[vdW-DF-cx] platinum(II) sulfide (PtS) [R-3m], (0001) surface: specific surface energy = 0.32 J/m²
[r2SCAN] CuGe12Si17P2 [P1], non-spin-polarized: mass per unit volume = 3.69 g/cm³, E_coh per atom = 4.26 eV atom⁻¹, density of states at the Fermi level = 0.183 per eV per atom
[RPBE against the same mixture relaxed again] Ti4Rh4SnSb3 [P-43m], compare: mixture: RPBE reaction energy for formation from the competing phases = 19 meV atom⁻¹
[r2SCAN] TaRu [P4/mmm]: elongation of the Wulff shape = 1, flatness of the equilibrium crystal habit = 1.07, weighted surface energy of the Wulff shape = 2.27 J/m², formation energy ΔEf for a 5 nm crystallite = -0.065 eV atom⁻¹, sphericity of the Wulff shape = 0.93
[r2SCAN] double perovskite Sr2CaMoO6: mass per unit volume = 4.90 g/cm³, formation energy ΔEcp relative to the most competing phases = -21 meV atom⁻¹, E_coh per atom = 5.77 eV atom⁻¹
[r²SCAN+rVV10] ScSbS3 [P2_1/m]: Eb (hydrogenic donor) = 64.8 meV, donor Bohr radius = 6.9 Å, static permittivity εs in the screened Coulomb potential of a point charge = 16.6
[r2SCAN] UNi2 [P63/mmc], (10-10) surface: work function = 3.29 eV
[HSE06] scheelite-type lead tungstate: volume per atom = 15.3 A^3/atom; vs measured: volume = 14.89 Å³/atom (diffraction)